Simulation summary

optPBE-vdW gives Sc2GaP (Cmcm) (+0.5% biaxial strain in the (001) plane) a V/N of 20 Å^3/atom.
r2SCAN+D3(BJ) predicts that GeP (R3m) has a V/N of 22 Å^3/atom. In experiments on GeP (C2/m), the volume is 20.75 Å³/atom (90 K, diffraction).
HSE predicts that GaAg3 (Pm-3m) has a V/N of 17 Å^3/atom.
r²SCAN gives ZnHg2CdTe4 (P-4m2) (-1% equibiaxial strain in (110)) a V/N of 33 Å^3/atom.
r²SCAN gives BaSr2S3 (P-3m1) a V/N of 29 Å^3/atom.
r²SCAN gives ZnAg2Ca3 (P2/m) a V/N of 25 Å^3/atom.
GGA-PBEsol predicts that Ag3Co2 (R-3m) has a V/N of 14 Å^3/atom.
GAM predicts that Ga2CuPd (Fm-3m) has a V/N of 15 Å^3/atom.
GFN1-xTB (tight binding) predicts that AlAs (-3% strain applied along the [110] axis) has a V/N of 21 Å^3/atom. Experiment gives unstrained AlAs (F-43m) a volume of 22.67 Å³/atom (diffraction).
r2SCAN+D3(BJ) gives SOCl2 (P21/m) (under 4 GPa pressure) a V/N of 19 Å^3/atom.
r²SCAN predicts that Zr3Sr2BaO9 (P4/mmm) has a V/N of 14 Å^3/atom.
r²SCAN gives Ru2Ni2CaBaGe4 (C222) a V/N of 19 Å^3/atom.